Within r2SCAN+rVV10, Al5Ni4Ru [No. 123] is found to have a formation energy of -0.7 eV per atom.

Ga (gallium) [No. 166] (under an applied pressure of 2 GPa) was studied in HSE (remark: without LO-TO splitting), where its highest zone-center phonon frequency equals 297 cm⁻¹. As measured, Ga (Cmce) at ambient pressure has a highest zone-centre phonon of 246 cm⁻¹ (Raman scattering).

GeMn3 [No. 139] (under biaxial strain of -0.5% in the (100) plane) was studied in EV93 (remark: not the ground state), where its density of states within about 0.2 eV of the Fermi level equals 0.545 states/eV per atom, its mean Fermi velocity equals 3.022 10⁵ m/s, its spin polarisation near the Fermi level equals -29.95 % and its largest spin moment on one atom equals 1.981 μB. In experiments on unstrained GeMn3 (D0_22, I4/mmm), the ordered moment is 1.9 μB (for Mn, 298 K, composition Mn3.4Ge, site II).

Within PET-OMAD-S+D3(BJ) (machine-learned potential), AsCa2NaO [No. 123] is found to have a bulk modulus of 66 GPa.

Within r2SCAN+rVV10, r-boron nitride (uniaxial strain ∥ [11-20]: +2%) is found to have a mean transverse strain of -0.208 %.

Ga3Ge4Pt4Ti [No. 215] was studied in GGA-PBEsol, where its lowest optical phonon at the zone centre (negative if imaginary) equals 79.04 cm⁻¹.

YTaGa [P4/nmm] (on the lattice of ScTaGa) was studied in LDA, where its density of states within about 0.2 eV of the Fermi level equals 0.890 states/eV per atom.

AsCsK2 [No. 225] was studied in HSE, where its calculated smallest direct gap equals 1.558 eV.